Calculated properties

DFT (PBE) predicts that ordered KCl0.5Br0.5 (R-3m) (+2.25% biaxial strain in the (0001) plane, other dimensions held) (remark: without LO-TO splitting) has a highest-frequency Γ mode without LO–TO splitting of 136 cm⁻¹. DFT (PBEsol) predicts that cubic PrO2 (at 8 GPa) has an average volume per atom of 12.3 Å³ per atom. Experiment gives PrO2 (Fm-3m) at ambient pressure a volume of 13.08 Å³/atom (diffraction). DFT (PBE) gives hafnium diselenide (HfSe2) (I-42d) an average volume per atom of 35.7 Å³ per atom. DFT (PBE) gives wurtzite gallium arsenide (+3% biaxial strain in the (0001) plane, other dimensions held) a lowest ω_opt(Γ) (< 0 if imaginary) of 53.89 cm⁻¹. MACE-MPA-0+D3(BJ) (machine-learned potential) gives KLaSn2O6 (P4/mmm) a C44 of 74.62 GPa, a Poisson's ratio (Hill) of 0.271, a polycrystalline longitudinal elastic wave velocity vl of 6.599 km s⁻¹, a transverse sound velocity vt of the polycrystalline aggregate of 3.700 km s⁻¹ and an elastic Debye temperature θD of 514.1 K. DFT (PBE) gives HfSnSi2O8 (P2) (remark: without LO-TO splitting) a highest-frequency Γ mode without LO–TO splitting of 884 cm⁻¹. PBE+U gives Sr2TiMnO6 (P4/mmm) (remark: not the ground state) a net spin moment of 0.31 μ_B/atom. rev-vdW-DF2 predicts that SiWO5 (Pm) (+1.5% biaxial strain in the (001) plane) has a calculated smallest direct gap of 2.739 eV. PET-OMat-S (machine-learned potential) gives RuCo2Ni (P4/mmm) (remark: not the ground state) a lowest ω_opt(Γ) (< 0 if imaginary) of 140.7 cm⁻¹. DFT (PBE) gives ordered Ta0.8Nb0.2C (R-3m) an average volume per atom of 11.2 Å³ per atom. PET-OMAD-S (machine-learned potential) predicts that ordered ZnS0.25Se0.75 (Pmm2) (remark: doubtful: it includes the strain energy of another functional's geometry) has a formation enthalpy of -0.38 eV per atom. HSE06@PBE gives LaLuTa2O8 (C2) (-3.6% biaxial strain in the (100) plane) a calculated energy band gap of 5.84 eV. PET-OMat-S (machine-learned potential) gives Ru3Ir5 (Amm2) (+2.4% biaxial strain in the (001) plane, other dimensions held) a strain-induced change in total energy of 36.22 meV per atom and an average in-plane stress (tensile positive) of 15.97 GPa. DFT (PBEsol) predicts that Sr2ZrTiO6 (P4mm) (at 6 GPa) (remark: doubtful) has a directionally averaged hole effective mass (harmonic mean) of 1.260 m_0. HSE06@PBE predicts that GeSi3O8 (P3) has a calculated energy band gap of 6.64 eV. DFT-LDA gives CuAl (Pm-3m) (on the lattice of RhAl) a density of electronic states g(E) within roughly 0.2 eV on either side of the Fermi level of 0.325 states/eV per atom, an average vF of 9.025 10⁵ m/s, a C11 of 110.2 GPa, a C12 of 123.8 GPa and a C44 of 44.29 GPa.